Simulation summary

Crystal & Space group & Case & Theory & Remark & Result & expt. \\
\hline
Pb$_2$SiO$_4$ (lead orthosilicate) & I4/mmm & - & HISS & - & CBM effective mass 0.32 m_e & - \\
Ti$_8$Si$_5$C & I$\bar{4}$ & - & r²SCAN+D3(BJ) & - & density of electronic states g(E) within roughly 0.4 eV on either side of the Fermi level 0.611 states/eV per atom & - \\
Cu2O & Pn-3m & +3% uniaxial strain along [110], other dimensions held & rigid-ion Morse (force field) & - & strain energy per atom 4.606 meV/atom; uniaxial stress (tension positive) 3.742 GPa & - \\
Cu$_3$N (copper(I) nitride) & P6$_3$22 & - & vdW-DF-C09 & - & mean atomic volume 10.7 Å³ per atom & Cu3N (Pm-3m): volume = 13.87 Å³/atom (diffraction) \\
In$_5$P$_4$As & R3m & - & r2SCAN meta-GGA & - & lowest zone-centre optic mode frequency (negative when imaginary) 36.65 cm^-1; lattice thermal conductivity (κ$_{xx}$ + κ$_{yy}$ + κ$_{zz}$)/3 at 300 K 33.47 W/mK; phonon thermal conductivity κ$_{ph}$ in the plane normal to c at 300 K 36.58 W/mK; κ$_l$,avg (300 K, no isotope scattering) 33.62 W/mK & - \\
Mg-Zn-Cd compound Mg$_3$ZnCd & Imm2 & P = 1 GPa & r2SCAN meta-GGA & - & unit-cell edge length a 4.586 Å; lattice parameter b 7.884 Å; c-axis lattice parameter 5.636 Å; calculated density 4.086 g/cm3; mean nearest-neighbour distance 2.718 Å; shortest Mg–neighbor distance in the first coordination shell 2.688 Å & - \\
Ti$_3$Ir$_2$CuGaAl$_2$ & Amm2 & - & DFT-LDA & - & density of electronic states g(E) within roughly 0.2 eV on either side of the Fermi level 0.465 states/eV per atom & - \\
HgMgZn2SeTe3 & Pm & - & DFT (PBEsol) & - & calculated energy gap 0.17 eV & - \\
Au2Al2SeS3 & Cm & - & HSE06 hybrid DFT & - & lowest zone-centre optic mode frequency (negative when imaginary) 54.73 cm^-1 & - \\
Cs$_2$RbWF$_6$ (cesium rubidium tungsten fluoride) & Fm$\bar{3}$m & - & PET-MAD-S 1.6 (machine-learned potential) & - & lowest zone-centre optic mode frequency (negative when imaginary) -73.43 cm^-1 & - \\
CsAg$_2$ScP$_2$O$_8$ & P$\bar{3}$m1 & - & r2SCAN meta-GGA & - & lowest zone-centre optic mode frequency (negative when imaginary) -177.1 cm^-1 & - \\
WSnO$_4$ (tungsten tin oxide) & Pnna & (001) plane strained biaxially by +1.5%, remaining dimensions unchanged & r2SCAN meta-GGA & - & strain energy per atom 3.780 meV/atom; direction-averaged in-plane stress σ$_{ip}$ (positive for tension) 2.826 GPa & - \\
Hf-Zr-Ir-Pt compound Hf$_2$ZrIr$_6$Pt$_3$ & C2/m & (001) biaxial strain, ε = -0.75% & MS-B86bl & - & mean atomic volume 15.1 Å³ per atom & - \\
MgTiPtPd & F-43m & - & HSE06 hybrid DFT & - & density of electronic states g(E) within roughly 0.2 eV on either side of the Fermi level 0.543 states/eV per atom; average electron speed at the Fermi level 5.306 10⁵ m/s; arithmetic mean of the Voigt and Reuss shear moduli 35.31 GPa; Young's modulus (Voigt–Reuss–Hill average) 98.49 GPa; elastic stiffness constant C$_{11}$ 169.7 GPa; elastic stiffness constant C$_{12}$ 149.2 GPa & - \\
LaLi$_5$F$_8$ (lanthanum lithium fluoride) & I$\bar{4}$m2 & - & MN12-SX & - & calculated energy gap 9.27 eV & - \\
Mg-Zr-Ni compound MgZrNi$_4$ & F$\bar{4}$3m & - & r2SCAN meta-GGA & - & lowest zone-centre optic mode frequency (negative when imaginary) 121.6 cm^-1 & - \\
2H graphite (carbon) & - & shear strain of +1.2% between the [11$\bar{2}$0] and [0001] directions & GFN1-xTB (tight binding) & - & lowest zone-centre optic mode frequency (negative when imaginary) 22.04 cm^-1 & - \\
Mg-Sc-Cu compound MgScCu$_2$ & Fm$\bar{3}$m & (111) biaxial strain, ε = -2% & DFT-LDA & - & density of electronic states g(E) within roughly 0.2 eV on either side of the Fermi level 0.708 states/eV per atom; average electron speed at the Fermi level 4.676 10⁵ m/s & - \\
GdSnN (gadolinium tin nitride) & P4/nmm & P = 0.5 GPa & DFT (PBEsol) & - & unit-cell edge length a 4.041 Å; c-axis lattice parameter 7.710 Å; calculated density 7.649 g/cm3; mean nearest-neighbour distance 2.532 Å; shortest Sn–neighbor distance in the first coordination shell 3.125 Å; maximum first-shell Sn–neighbour separation r$_{max}$ 3.125 Å & - \\
PtP$_2$ (platinum diphosphide) & Pa$\bar{3}$ & with the lattice vectors of PtAs$_2$ & DFT (PBEsol) & - & mean nearest-neighbour distance 2.349 Å; mean P-site bond distance (CN = 4) 2.452 Å & - \\
TaNbAsN & Pmm2 & - & HSE06 hybrid DFT & - & mean atomic volume 13.9 Å³ per atom & - \\
Ba-Pt-Zn-In compound BaPtZnIn & R3m & ε_[0001] = -0.75%, uniaxial & HSE12s+SOC & - & calculated energy gap 0.00 eV & - \\
Mn-Pb compound MnPb$_2$ & I4/mcm & shear strain of +4.5% between the [110] and [001] directions & HSE06 hybrid DFT & without LO-TO splitting & ω$_{max}$(Γ) 173 cm^-1 & - \\
La$_3$YS$_6$ (lanthanum yttrium sulfide) & P3m1 & (11$\bar{2}$0) biaxial strain, ε = -0.5% & PET-OMAD-S (machine-learned potential) & - & mean atomic volume 25.1 Å³ per atom & - \\